Computed values

According to r2SCAN+rVV10, C4H8B8N2 [C2/c] has a V/N of 10 Å^3/atom. Experimentally, it has a volume of 10.68 Å³/atom (173 K, diffraction). At the DFT (r2SCAN) level, monoclinic K₃PaV₂O₈ [C2/m, #12] shows a V/N of 17 Å^3/atom. According to DFT (r2SCAN), tetragonal ScMo₄ [I4/m, #87] has a V/N of 16 Å^3/atom. According to DFT (r2SCAN), orthorhombic Lu₂ReB₆ [Pbam, #55] has a V/N of 10 Å^3/atom. According to DFT (r2SCAN), trigonal CdCrPuO₆ [P-31c, #163] has a V/N of 13 Å^3/atom. According to DFT (r2SCAN), SrCa [Pmmn] has a V/N of 49 Å^3/atom. At the r2SCAN+U+rVV10 level, monoclinic NiFe₂Cl₈ [C2/m, #12] shows a V/N of 25 Å^3/atom. At the DFT (r2SCAN) level, orthorhombic CsAgCdO₂ [Cmme, #67] shows a V/N of 21 Å^3/atom. At the r2SCAN+rVV10 level, RaCm2Si2S8 [Cc] shows a V/N of 24 Å^3/atom. According to DFT (r2SCAN), Y2MgGa9 [P4/mmm] has a V/N of 19 Å^3/atom. At the DFT (r2SCAN) level, monoclinic Ba₈Zn₂In₃ [P2/m, #10] shows a V/N of 41 Å^3/atom. At the DFT (r2SCAN) level, monoclinic Mn₂PdS₄ [C2/m, #12] shows a V/N of 17 Å^3/atom.